1. Al4N3Sb (space group P3m1), at 3 GPa: TM volume per atom 13 Å³ per atom
2. C49 titanium disilicide (space group Cmcm): HSE06 hybrid DFT volume per atom 14 Å³ per atom [lab value: TiSi2 (Fddd): volume = 14.14 Å³/atom (diffraction)]
3. NiMnTaTi (space group F-43m), +1% biaxial strain parallel to (001): rev-vdW-DF2 volume per atom 14 Å³ per atom
4. CoNiSe2 (space group R-3m): r2SCAN meta-GGA volume per atom 18 Å³ per atom
5. B1 caesium fluoride: DFT-LDA volume per atom 24 Å³ per atom [lab value: volume = 27.11 Å³/atom (diffraction)]
6. In4GeS3 (space group I4/mmm), +1% uniaxial deformation along [100]: HSE06 hybrid DFT volume per atom 22 Å³ per atom
7. Ti2La2SiO9 (space group C2/m): r2SCAN meta-GGA volume per atom 12 Å³ per atom [lab value: volume = 12.42 Å³/atom (diffraction)]
8. Ba2RuZnN (space group P4/mmm): HSE06 hybrid DFT volume per atom 25 Å³ per atom
9. AlB2N3 (space group I-4m2), at 4.5 GPa: GGA-PBEsol volume per atom 7 Å³ per atom
10. PdRhY2 (space group Fm-3m): PET-MAD-S 1.6 (machine-learned potential) volume per atom 21 Å³ per atom
11. BiGa2SbO8 (space group Immm): GGA-PBEsol volume per atom 11 Å³ per atom
12. AgZnAsO4 (space group Cmcm): r2SCAN+D3(BJ) volume per atom 12 Å³ per atom
13. AlCaBa2 (space group P4mm): GGA-PBEsol volume per atom 40 Å³ per atom
14. CGe3Si (space group Imm2): GFN1-xTB (tight binding) volume per atom 19 Å³ per atom
15. Pt2SnHfSe8 (space group P2/m): rVV10 volume per atom 24 Å³ per atom
16. Be3HgSe3Te (space group P3m1): r2SCAN meta-GGA volume per atom 22 Å³ per atom
17. 1T-tantalum disulphide: rVV10 volume per atom 20 Å³ per atom [lab value: TaS2 (Fmm2): volume = 35.06 Å³/atom (diffraction)]
18. NbTiSi3C5 (space group P3m1): HSE06 hybrid DFT volume per atom 12 Å³ per atom
19. ordered In0.25Al0.75N (space group Pm): PBEsol+D3(BJ) volume per atom 11 Å³ per atom
20. Zn3Sr2BaO6 (space group C2): GGA-PBEsol volume per atom 15 Å³ per atom
21. Ag5Ir (space group Cmmm): GGA-PBEsol volume per atom 16 Å³ per atom
22. BiLiS (space group P21/m): optB88-vdW volume per atom 26 Å³ per atom
23. H2InBr5 (space group P1): r2SCAN+D3(BJ) volume per atom 29 Å³ per atom
24. Al2BaGe2O8 (space group P-3): GGA-PBEsol volume per atom 16 Å³ per atom [lab value: Al2BaGe2O8 (C2/c): volume = 15.11 Å³/atom (diffraction)]
25. InNaRbKF6 (space group F-43m): GGA-PBEsol volume per atom 16 Å³ per atom
26. SnPd2Sr (space group C2/m): PET-MAD-S 1.6 (machine-learned potential) volume per atom 24 Å³ per atom
27. ordered AlP0.25As0.25Sb0.5 (space group Amm2): HSE06 hybrid DFT volume per atom 25 Å³ per atom
28. Au2Nb (space group P6/mmm), at 4 GPa: HSE06 hybrid DFT volume per atom 17 Å³ per atom [lab value: Au2Nb (P6/mmm) at ambient pressure: volume = 16.69 Å³/atom (diffraction)]
29. PdAuTi6 (space group Pm-3): PET-OMAD-S (machine-learned potential) volume per atom 16 Å³ per atom
30. RuTaSb (space group F-43m): PET-MAD-S 1.6+D3(BJ) (machine-learned potential) volume per atom 19 Å³ per atom
31. Sc3AlSi2 (space group Immm): r2SCAN meta-GGA volume per atom 19 Å³ per atom
32. copper(I) dicyanamide (space group Cmcm), +2% biaxial strain parallel to (001): vdW-DF3-opt1 (remark: doubtful: it relaxed to a cell whose proportions differ from the given one's by over 8%) volume per atom 13 Å³ per atom